monoclinic HfO2 in P21/c
functional: r²SCAN+rVV10
volume: 11.4 Å³/atom
observed: volume 11.53 Å³/atom (diffraction)

Ag<sub>2</sub>TiBr<sub>6</sub> in #146
functional: r²SCAN+rVV10
volume: 26.6 Å³/atom

RbCrCl<sub>3</sub> in #15
functional: r²SCAN+U
volume: 27.2 Å³/atom

Cs2Pt3Se4 in Fmmm
functional: r2SCAN
volume: 29.9 Å³/atom

K<sub>2</sub>LiRhBr<sub>6</sub> in #164
functional: r²SCAN+rVV10
volume: 28.3 Å³/atom

CsFe<sub>4</sub>S<sub>4</sub>I in #65
functional: r2SCAN
volume: 25.9 Å³/atom

KPF6 in I4/m
functional: r²SCAN0
volume: 17.5 Å³/atom
observed: KPF6 (Pa-3): volume 14.32 Å³/atom (diffraction)

KHg<sub>3</sub> in #223
functional: r2SCAN
volume: 29.9 Å³/atom